Calculated properties

UFe5Si3 (P4/mmm) was studied in PBEsol (remark: doubtful), where its computed bandgap energy equals 0.00 eV. Within PBEsol, HfTi2Cr2N5 (R3m) (cell parameters taken from HfTi2Mo2N5) is found to have a total magnetic moment per atom of 0.45 μB per atom. LiCu7O4 (C2/m) was studied in PBEsol0, where its computed minimum direct band gap equals 3.072 eV. Within GW (G0W0 from r2SCAN), Pb2BiTaO6 (Pmm2) is found to have a computed bandgap energy of 1.71 eV. Within SevenNet-0 (machine-learned potential), Zr2VN3 (Immm) (+1% uniaxial strain along [100], other dimensions held) is found to have a strain energy of 1.434 meV atom⁻¹ and a tension-positive uniaxial stress of 4.036 GPa. C2N2 (Pbca) (+2% equibiaxial strain in (001)) was studied in HSE06+D3, where its distance from nitrogen to the furthest atom in its first coordination sphere equals 1.153 angstrom. hcp Ni (P63/mmc) was studied in r2SCAN, where its volume per atom equals 10.6 Å3/atom. As measured, Ni (Fm-3m) has a volume of 10.94 Å³/atom (293 K, diffraction). Within SevenNet-l3i5 (machine-learned potential), AuNi4In (P-6m2) (remark: without LO-TO splitting) is found to have an ω_max(Γ) of 240 cm^-1.